DFT results

* RbCoZrF7 [Cmcm, no. 63]: PBE+U atomic volume 15 Å3/atom
* Si5GeN8 [Pm]: PET-MAD-S 1.6 (machine-learned potential) atomic volume 11 Å3/atom
* ZrTa2Si2Ge [Cmmm], at 15 GPa: DFT (r2SCAN) atomic volume 15 Å3/atom
* Cu2SnS3 [Cc, no. 9]: DFT (LDA) atomic volume 19 Å3/atom; vs experiment: volume = 20.06 Å³/atom (293 K, diffraction)
* NiIrCl6 [C2, no. 5]: PBE+D3(BJ) atomic volume 22 Å3/atom
* BaSrTiZrO6 [F-43m, no. 216]: SevenNet-l3i5 (machine-learned potential) atomic volume 14 Å3/atom
* HfMn6Sn6 [P6/mmm], +1.5% uniaxial strain along [0001]: DFT-PBEsol atomic volume 17 Å3/atom
* CoRu3Si4 [Pm], -0.75% uniaxial strain along [100]: CHGNet 0.3.0 (machine-learned potential) atomic volume 13 Å3/atom
* CeCuSiH [P-3m1, no. 164]: DFT-PBE atomic volume 15 Å3/atom
* GaAl2BN4 [Pm, no. 6]: DFT-PBE atomic volume 10 Å3/atom
* PbGe3O8 [Cmmm, no. 65]: DFT-PBE atomic volume 11 Å3/atom
* Sb2S3 [R-3m], +1.5% biaxial strain in the (0001) plane: DFT (LDA) atomic volume 23 Å3/atom; vs experiment: unstrained Sb2S3 (Pnma): volume = 24.33 Å³/atom (225 K, diffraction)